Crystal  Space group  System  Theory  Remark  Result  measured
AgCuIn  No. 107  -  optB86b-vdW  -  formation energy per atom 0.0 eV atom⁻¹  -
Zr4P2Se3S  No. 6  -2.25% [100] uniaxial strain  rVV10  -  ΔE vs. the undeformed cell 4.587 meV atom⁻¹; stress along the uniaxial loading direction (positive for tension) -2.920 GPa  -
AgHg2InSe2S2  No. 42  -  r2SCAN  -  formation energy per atom -0.4 eV atom⁻¹  -
SrSn4Se3S2  No. 71  -  PBEsol  doubtful: the cell and its end members may not have kept one structure  excess enthalpy over a mechanical mixture of Immm SrSn4Se5 and Immm SrSn4S5 -0.947 meV atom⁻¹  -
PtSi2  No. 58  -  MACE-MPA-0 (machine-learned potential)  -  formation energy per atom -0.5 eV atom⁻¹  -
Ca2RuH6  No. 225  lattice fixed to that of Sr2RuH6  PBEsol  -  average distance from each atom to its closest neighbor 1.927 Å; mean bond length between the Ca site and its 12 nearest neighbours 2.665 Å  -
PbCd5Te2S4  No. 1  -  r2SCAN  -  cell volume per atom 30 A^3/atom  -
delta-AuSn  -  -  PET-OMat-S (machine-learned potential)  -  cell volume per atom 24 A^3/atom  volume = 22.35 Å³/atom (diffraction)
MoCu3  No. 194  lattice fixed to that of MoIr3  r2SCAN  -  electrical resistivity at 300 K 87 μΩ cm  -
Pd2Pt2Al  No. 12  -  HSE06  -  elastic Debye temperature θD 230.5 K  -
CaAgPO4  No. 82  -  PBEsol  -  static k value 7  -
K4Ta3NbO12  Im-3m  -  PBEsol  -  cell volume per atom 13 A^3/atom  -
Sr2Bi2S5  No. 12  -  r2SCAN+D3(BJ)-ATM  doubtful: it includes the strain energy of another functional's geometry  formation energy per atom -1.3 eV atom⁻¹  -
TaPdS2  No. 166  -  r2SCAN  -  D(E) averaged from about 0.2 eV below to about 0.2 eV above EF 0.324 states/eV per atom; average Fermi velocity 4.898 10⁵ m/s; ħω_p (directional average) 3.502 eV; bare in-plane plasma frequency ωp,ab 3.968 eV; Drude plasma energy ħω_p along the c axis 2.305 eV; ρ0λ averaged over transport directions 21.90 10⁻¹⁶ Ω m²  -
Sr2SnGaSi  No. 6  -  r2SCAN  -  lowest zone-centre optic mode frequency (negative when imaginary) 79.95 cm^-1  -
Cu6AlGe  No. 187  -  PBEsol  -  bulk modulus K 150 GPa  -
InAl2As2Bi  P3m1  -  PBEsol+D3(BJ)  -  bulk modulus K 60 GPa  -
SnZrI6  R-3  -  LDA  -  highest phonon frequency at q = 0 for the cell used in the calculation 169.1 cm^-1  -
TiCu2  P4/nmm  -  LDA  -  cell volume per atom 13 A^3/atom  -
Nb3B4  Immm  -0.8% biaxial strain in the (100) plane  MACE-MPA-0 (machine-learned potential)  -  lowest zone-centre optic mode frequency (negative when imaginary) 196.8 cm^-1  -
InAlP2  No. 115  under biaxial strain of -1.5% in the (100) plane  GFN1-xTB (tight binding)  -  ΔE vs. the undeformed cell 3.974 meV atom⁻¹; mean in-plane stress (negative in compression) -1.796 GPa  -
PbSi6C  P3m1  -  HSE06  -  cell volume per atom 19 A^3/atom  -
In3AlN4  No. 160  -  optB88-vdW  doubtful: the gap is so narrow that the bands may be crossed or inverted  theoretical electronic band gap 0.0 eV  -
Ge3Si  No. 51  under biaxial strain of +1.5% in the (010) plane  rSCAN  -  theoretical electronic band gap 0.2 eV  -
ZnCd2S3  No. 36  -  PBEsol  -  cell volume per atom 23 A^3/atom  -
YPd2Ag4  No. 139  -  r2SCAN  -  D(E) averaged from about 0.2 eV below to about 0.2 eV above EF 0.404 states/eV per atom  -
ZrPt2Se4Te2  No. 164  -  rVV10  -  bulk modulus K 45 GPa  -
ZrCuIn5  No. 123  -  HSE03  -  theoretical electronic band gap 0.0 eV  -
Li4AgBr5  No. 160  -  PBE0-1/3  -  theoretical direct gap Eg,dir 5.226 eV  -
YScAu2Ga2  No. 164  -  LDA  -  theoretical electronic band gap 0.0 eV  -
Tl2GeClBr3  Immm  -  r2SCAN  without LO-TO splitting  ω_max(Γ) 124 cm^-1  -
BaZnAl3  No. 107  -  MS-PBEl  -  theoretical electronic band gap 0.0 eV  -